First-principles data

CoPt2NiSi2 (R3m), at 3 GPa / GGA-PBEsol / atomic volume: 13.9 Å³ per atom
Hf2WSiO8 (P2) / CHGNet 0.3.0 (machine-learned potential) / atomic volume: 11.2 Å³ per atom
calcite-type AlBO3 / PET-OMat-S (machine-learned potential) / VRH shear modulus G: 125.7 GPa / modulus of elasticity (Hill average): 311.7 GPa / elastic stiffness c11: 471.4 GPa / elastic stiffness c12: 139.3 GPa / elastic stiffness c13: 86.00 GPa / elastic stiffness c33: 294.1 GPa
t-Te / GGA-PBE (remark: without LO-TO splitting) / highest-frequency Γ mode without LO–TO splitting: 130 cm-1 [experimental value: highest zone-centre phonon = 140 cm⁻¹ (trigonal, 300 K, Raman scattering)]
Zn4CuMn3 (Im-3m) / GGA-PBE / DOS within ~0.4 eV of E_F: 0.531 states/eV per atom / largest on-site spin moment: 3.305 Bohr magnetons
In2BP2As (Imm2) / DFT-LDA / compression modulus: 85 GPa
FeSi-type OsSi (P213) / PET-OMat-S (machine-learned potential) / lowest optical-branch frequency at the BZ center (negative for an imaginary mode): 120.7 cm-1
Sr2TiMnO6 (P4/mmm) / GGA-PBEsol (remark: not the ground state) / largest on-site spin moment: 2.592 Bohr magnetons
Ge5Si (P3m1), at 0.5 GPa / PET-OMat-S (machine-learned potential) / atomic volume: 23.0 Å³ per atom
PdLi2I6 (I4/mmm) / PET-OMat-S (machine-learned potential) / lowest optical-branch frequency at the BZ center (negative for an imaginary mode): -161.9 cm-1
IrO2 (P42/mnm), -2.4% uniaxial strain along [100] / GGA-PBE / c-axis lattice parameter: 3.195 Å / crystal density: 11.38 g/cm3 / mean nearest-neighbour (NN) spacing: 1.978 Å / smallest first-neighbour distance of oxygen: 1.978 Å / longest O–neighbour distance in the first coordination sphere: 2.013 Å / average lateral strain: 0.988 % [experimental value: unstrained IrO2 (P42/mnm): density = 11.655 g/cm³; unstrained IrO2 (rutile, P42/mnm): a = 4.49, c = 3.14 Å]
ordered In0.5Ga0.5Se (R3m) / PBEsol+D3(BJ) / directional harmonic mean hole mass ⟨1/m_h*⟩⁻¹: 0.121 m0